Calculated properties

| crystal | space group | system | theory | remark | result | measured |
|---|---|---|---|---|---|---|
| Ca4Zn | I4/mmm | - | r2SCAN | - | cell length a 3.770 Å; unit-cell edge length c 24.78 Å; density ρ 2.128 g/cc; mean nearest-neighbour (NN) spacing 3.422 Å; average distance d_avg from Ca to the 12 nearest atoms 3.761 Å | - |
| Cd2BeS2Te | I-4m2 | - | r2SCAN | - | formation energy -0.69 eV per atom | - |
| AgTlGeBr6 | P312 | - | SevenNet-l3i5 (machine-learned potential) | - | Hill shear modulus 3.14 GPa; modulus of elasticity (Hill average) 8.74 GPa; elastic modulus C11 25.23 GPa; elastic modulus C12 16.23 GPa; elastic modulus C13 8.62 GPa; elastic modulus C33 13.92 GPa | - |
| AgPbTeF | P4/nmm | - | SevenNet-l3i5 (machine-learned potential) | - | compression modulus 42 GPa | - |
| Y6N3S2O | C2/m | constrained to the Sc6N3S2O lattice | SevenNet-l3i5 (machine-learned potential) | - | lowest ω_opt(Γ) (< 0 if imaginary) 155.1 cm^-1 | - |
| ordered Ta0.5Nb0.5N | Pmm2 | - | WC | doubtful: it includes the strain energy of another functional's geometry | formation energy -1.33 eV per atom | - |
| Na2PH | I4mm | - | r2SCAN | - | V/N 20.0 Å³ per atom | - |
| 4H-SnS2 | P63mc | -1.2% uniaxial strain along [11-20] | r2SCAN+D3(BJ) | - | computed electronic band gap 1.59 eV | unstrained SnS2 (4-layer polytype, P63mc): band gap 2.22 eV (optical absorption) |
| Mg4SSe2Te | R3m | - | HSE06 | - | electron effective mass m* 0.22 m_e | - |
| Y3Si2 | P4/mbm | - | BEEF-vdW | - | average DOS within approximately ±0.2 eV of the Fermi level 0.843 states/eV per atom | - |
| InYTe2 | R3m | - | WC | - | computed electronic band gap 0.00 eV | - |
| PtSeSO8 | Cm | - | r2SCAN+D3(BJ) | - | longest O bond length in the first coordination shell 1.717 Å | - |